DFT results

PBEsol gives a neutral scandium-on-gallium antisite defect in orthorhombic ordered Ga0.25Sc0.75N [Pmmm, No. 47] (32-atom cell) an average nearest-neighbor outward relaxation at the defect site of 0.018 Å and a largest host-atom relaxation distance of 0.044 Å.
PBEsol gives phosphorus substituting for nitrogen (next to 1 Hf and 5 Zr) in tetragonal ordered Hf0.5Zr0.5N [P4/nmm, No. 129] (1 in 16) a lattice parameter along the a axis of 3.234 Å, a cell length c of 9.142 Å, a mean distance between the dopant and its 6 nearest neighbours of 2.411 Å and a relative variation of the volume per atom of 3.341 %.
Measurements on PtS2 (1T layered, P-3m1) find a band gap of 1.03 eV (few layers, film, 3.8 nm, 77 K, STS). HSEsol gives a 2D form of trigonal platinum(IV) sulfide (PtS2) [P-3m1, No. 164] (2 layers) a calculated VBM–CBM gap of 1.34 eV.
PBEsol gives a neutral Sc interstitial in RbMg4ScAs4 [P2/m] (30-atom cell) (remark: doubtful) a total spin magnetic moment of the cell of 0.227 μB and a largest local spin magnetic moment μ_spin of 0.055 μB.
PBE gives the (001) surface plane of tetragonal ordered Hf0.2Ti0.8N [I4/m, No. 87] (4.3 Å film) a density of states within about 0.2 eV of the Fermi energy of 0.512 states/eV per atom.
MACE-MPA-0+D3(BJ) (machine-learned potential) gives a neutral nitrogen vacancy (site 1 of 4) in orthorhombic N3Sc2Y [Pmmm, No. 47] (24-atom cell, from the pure elements) an E_f of 3.47 eV.
PBEsol gives Au2Cu2InSn3 [P3m1] (remark: doubtful: the cell and its end members may not have kept one structure) a mixing enthalpy with respect to P-3m1 AuCuSn2 and P-3m1 AuCuIn2 of -9.524 meV/atom.
r2SCAN gives antimony substituting for sulfur in tetragonal LiRbS [P4/nmm, No. 129] (1 in 8) a total spin magnetic moment of the cell of 1 μB and a largest local spin magnetic moment μ_spin of 0.295 μB.
LDA gives tetragonal GeO8Sn2Zr [I-4, No. 82] a formation energy of -2.30 eV/atom.
When bulk CuGaSe2 (chalcopyrite, I-42d) is measured, the band gap is 1.73 eV (low temperature). HSE06 predicts that the (110) surface of chalcopyrite CuGaSe2 [I-42d] (8.0 Å film) has a calculated minimum direct band gap of 2.001 eV.
RPBE predicts that a 2D form of BC8 (far pair) has a calculated highest occupied to lowest unoccupied eigenvalue gap of 0.000 eV.
PBE predicts that a neutral germanium vacancy in phenacite-type germanium(IV) nitride (28-atom cell) has a total spin magnetic moment of the cell of 4 μB and a largest local spin magnetic moment μ_spin of 0.698 μB.
PBE predicts that tetragonal Na2NbO6Ta [P4/m, No. 83] has a bulk elastic modulus of 135 GPa.
PBE gives B19 IrMo [Pmma, No. 51] a density of states within about 0.2 eV of the Fermi energy of 0.691 states/eV per atom and an average band velocity magnitude at E_F of 5.365 10⁵ m/s.
HSE06@PBE gives rhombohedral BiI6Y [R3, No. 146] a calculated minimum direct band gap of 3.714 eV.
PBEsol gives iodine substituting for selenium (site 1 of 3) in monoclinic PPbSe3 [P21/c, No. 14] (1 in 24) a lattice parameter along the a axis of 6.985 Å, a length of lattice vector b of 7.645 Å, a cell length c of 11.77 Å, an average distance from the dopant atom to the nearest neighboring atom of 2.859 Å and a relative variation of the volume per atom of 1.588 %.
PBE+D3(BJ) predicts that phosphorus substituting for selenium (site 1 of 3) in trigonal PtSSe3Sn [P3m1, No. 156] (1 in 12) has an energy of substitution of 0.53 eV.
PBEsol predicts that A15 IrNb3 has a density of states within about 0.4 eV of the Fermi energy of 0.758 states/eV per atom.
As measured, SnS2 (P-3m1) has an electron affinity of 4.16 eV (single crystal, 300 K, slight surface contamination, possible band bending, XPS and IPES). PBE+D3 predicts that a 2D form of 4H-tin(IV) sulfide (2 layers) has an electron affinity (EA) of 5.27 eV.
rev-vdW-DF2 gives vanadium substituting for titanium in 1T-titanium(IV) sulfide (under +1% of biaxial strain in the (0001) plane, 1 in 9) a lattice parameter along the a axis of 3.417 Å, a cell length c of 5.605 Å, a mean distance between the dopant and its 6 nearest neighbours of 2.389 Å and a relative variation of the volume per atom of -0.371 %.
rigid-ion Morse (force field) predicts that tetragonal Li4O10Si2TiZr [P4mm, No. 99] (remark: doubtful: it relaxed to a cell whose proportions differ from the given one's by over 8%) has a v_t (polycrystal) of 5.228 km/s and a θ_D^el of 794.6 K.
PBE predicts that a neutral interstitial copper atom in trigonal CGe2Si3 [P3m1, No. 156] (24-atom cell, from the pure elements) (remark: doubtful: it includes the strain energy of another functional's geometry) has an E_f of 1.31 eV.
PBE predicts that a neutral tellurium vacancy in triclinic Se5Te [P1, No. 1] (30-atom cell) has an average nearest-neighbor outward relaxation at the defect site of -0.284 Å and a largest host-atom relaxation distance of 0.377 Å.
revPBE+D3(BJ) gives the (010) surface plane of monoclinic BRbSe3 [P21/c, No. 14] (18.4 Å film) (remark: doubtful: it includes the strain energy of another functional's geometry) a surface energy γ of 0.31 J m-2.